First-principles data

At the DFT-r2SCAN level, Au2CuSbS4 [I-42m] (lattice parameters set to Ag2CuSbS4 values) (remark: without LO-TO splitting) shows a top optical phonon of 277 cm-1. At the DFT-PBEsol level, chalcopyrite copper aluminium disulphide (under uniaxial strain of +3% in the [001] direction) (remark: without LO-TO splitting) shows a top optical phonon of 437 cm-1. Measurements on unstrained CuAlS2 (I-42d) find a highest zone-centre phonon of 446 cm⁻¹ (single crystal, 300 K, Raman scattering).